First-principles data

Formula	Space group	Theory	Average volume per atom [Å3/atom]	experiment
UBi₂O₆	P3̄m1, trigonal	CHGNet 0.3.0 (machine-learned potential)	14.4	-
NbS₂	Cmcm, orthorhombic	r²SCAN+D3(BJ)	19.2	-
MoIr	P4/mmm	LDA	14.3	MoIr (Pmma): volume = 14.64 Å³/atom (diffraction)
Ba₂Cu₄Zn₅	C2/m, monoclinic	r2SCAN	20.2	-
NbW3CoNi3Ge4	Pm	SevenNet-0 (machine-learned potential)	13.9	-
PbSi4	Imm2	PET-OMAD-S (machine-learned potential)	23.2	-
ordered Mg₀.₅Zn₀.₅Ge₀.₅Si₀.₅O₃	Cc, monoclinic	MACE-MPA-0+D3(BJ) (machine-learned potential)	11.2	-
ordered Cd₀.₂Zn₀.₈Te	I4̄, tetragonal	bond-order (force field)	28.6	-
Au₄Cu₂Li₃	C2/m, monoclinic	HSE06	15.0	-
ZnSiSb2	I-42d	r2SCAN	27.5	-
Y₂ScIrGa₃Sn₂	Amm2, orthorhombic	PET-MAD-S 1.6 (machine-learned potential)	21.1	-
ZrNH	F4̄3m, cubic	PET-MAD-S 1.6 (machine-learned potential)	10.5	-